Simulation summary

## ordered Mg0.5Zn0.5S0.25Se0.75 (Pm)
r²SCAN results
mass density: 3.946 g/cm^3
⟨dNN⟩: 2.427 Å
a: 6.617 Å
lattice parameter b: 4.057 Å
c-axis lattice parameter: 7.028 Å
conventional unit cell angle β: 90.04 degrees

## Sc3In2BN6 (P3m1)
PBEsol results
mass density: 5.947 g/cm^3
⟨dNN⟩: 2.178 Å
a: 3.126 Å
c-axis lattice parameter: 15.15 Å
average distance from the B site to its 6 nearest neighbors: 2.027 Å

## BaSi (Cmcm)
PBEsol results
mass density: 4.509 g/cm^3
⟨dNN⟩: 2.921 Å
a: 4.979 Å
lattice parameter b: 11.96 Å
c-axis lattice parameter: 4.090 Å
average distance from the Si site to its 2 nearest neighbors: 2.470 Å
experimental value: density 4.433 g/cm³ (X-ray), a = 5.028, b = 11.929, c = 4.131 Å (diffraction, on the paper's own axes)

## SrSeO4 (strontium selenate) (F-43m)
PBEsol results
mass density: 3.687 g/cm^3
⟨dNN⟩: 1.893 Å
a: 7.461 Å
average distance from the Sr site to its 12 nearest neighbors: 3.087 Å
experimental value: SrSeO4 (P21/c): density 4.25 g/cm³